Computed values

Calculations on Mn2Fe3 in No. 71 with PBE (remark: doubtful) yield an electronic DOS in a window of about ±0.2 eV centered on the Fermi energy of 1.198 states/eV per atom, a spin polarization ratio near the Fermi energy of -9.57 % and a maximum local spin moment of 1.713 μ_B.
Calculations on a neutral vacant Si site (4-fold site) in CoNiSi4 in No. 166 (24-atom simulation cell, with respect to the elemental phases) with PBE yield a formation energy E_f of 1.87 eV.
Calculations on NaLiTaNbO6 in No. 146 with PBEsol yield an elastic stiffness c33 of 228.2 GPa, an elastic stiffness c44 of 63.05 GPa, a largest normal-mode wavenumber at the simulation cell's Brillouin-zone center of 908.4 1/cm, a ΔH_mix relative to NaLiNb2O6 (R3) and NaLiTa2O6 (R3) of 1.700 meV/atom, a Poisson's ratio (Voigt–Reuss–Hill average) of 0.250 and a longitudinal wave speed c_L in a polycrystal of 5.993 km s⁻¹.
With SevenNet-0 (machine-learned potential), we obtain for Rh3Co7Ru2 in No. 150 an atomic volume of 12.3 Å^3/atom.
With r2SCAN, we obtain for a neutral vacant Ge site in Sn2CGe in No. 160 (28-atom simulation cell, with respect to the elemental phases) (remark: doubtful: it includes the strain energy of another functional's geometry) a formation energy E_f of 0.01 eV.
Calculations on TaHfSe4 in P-6m2 with PBE+D3(BJ) yield an electronic DOS in a window of about ±0.4 eV centered on the Fermi energy of 0.463 states/eV per atom.
With PBEsol, we obtain for rock-salt NaBr an atomic volume of 26.1 Å^3/atom. In experiments on it, the volume is 26.65 Å³/atom (305 K, diffraction).
Calculations on a neutral vacant Ti site (5-fold site) in BaSrTi2O6 in No. 99 (30-site supercell) with RPBE (remark: doubtful: the moment doesn't fit the electron count, so bands are partly filled on this k-mesh) yield a net spin magnetic moment per cell of 3.875 μ_B and a maximum local spin moment of 0.570 μ_B.
With LDA, we obtain for a two-dimensional structure of AlBN2 an E_vac − E_VBM of 5.49 eV.
With MACE-MPA-0 (machine-learned potential), we obtain for a neutral vacant O site (next to 1 Ge and 2 Sn) in HfSn2GeO8 in No. 71 (24-atom simulation cell, with respect to the elemental phases) a formation energy E_f of 3.89 eV.
Calculations on the (10-10) facet of hexagonal ZnTe in No. 186 (11.1 Å thick) with PBEsol yield a specific surface energy of 0.30 J m⁻². In experiments on ZnTe (F-43m), the surface energy is 0.56 J/m² ((110) face, fracture energy, fracture experiments).
Calculations on anatase HfO2 with PBE yield an atomic volume of 14.4 Å^3/atom. As measured, HfO2 (P21/c) has a volume of 11.53 Å³/atom (diffraction).